Simulation summary

orthorhombic lead dibromide, start: r²SCAN / G₀W₀@r2SCAN / minimum direct G0W0 band gap (r2SCAN starting point) 4.80 eV / energy of the minimum direct gap above E<sub>g</sub> in r²SCAN-based G₀W₀ 0.14 eV; vs observed: band gap 4.1 eV (8 K, two-photon excitation spectroscopy)
LaAlSi in I4<sub>1</sub>md / r2SCAN / ħω_p (minimum over directions) 1.32 eV / maximum plasma frequency over all directions 1.48 eV / rms group velocity of electrons at the Fermi energy 4.31 10⁵ m/s / electron mean free path–resistivity product λρ_0 112.4 10⁻¹⁶ Ω m² / ρλ figure of merit along the optimum axis 106.1 10⁻¹⁶ Ω m² / worst-axis ρλ product 127.7 10⁻¹⁶ Ω m²
BaAlSnH in P3m1 / r2SCAN with independent particles and G0W0's gap, where absorption reaches 1 per μm (remark: by direct transitions alone, 0.51 eV above the indirect gap) / photon energy at which the absorption coefficient reaches 1 μm⁻¹ 1.70 eV
Tl<sub>2</sub>MnTcCl<sub>6</sub> in C2/m / r2SCAN+rVV10 / ΔE<sub>f</sub> -1.13 eV/atom
PbP2O6 in C2 / r2SCAN / density 4.24 g/cc / energy above the convex hull of competing phases 40 meV/atom / cohesive energy E<sub>c</sub> 5.11 eV/atom; vs observed: PbP2O6 (amorphous): density 5 g/cm³ (melt-quenched glass)
silver tetraiodobismuthate (AgBiI<sub>4</sub>) in P2/m / r2SCAN+D4 / m*<sub>DOS</sub>,e 0.47 mₑ / minimum energy separation to the next conduction band for states near the CBM 0.63 eV / smallest principal value of the conduction-band effective mass tensor 0.22 mₑ / electron effective mass in the heaviest direction 0.91 mₑ / splitting between the lowest and next conduction bands at the conduction band minimum 0.80 eV / m*<sub>DOS</sub>,h 4.26 mₑ
Ba<sub>2</sub>PdTe<sub>4</sub> in Immm / r2SCAN+rVV10, for the best-conducting or the mean polarisation / lowest plasmon energy for the electric field along the most conductive direction or averaged over directions 2.33 eV
NaAcSb<sub>2</sub> in P2<sub>1</sub>/m / r2SCAN+rVV10 / net magnetic moment μ 0.00 μB per atom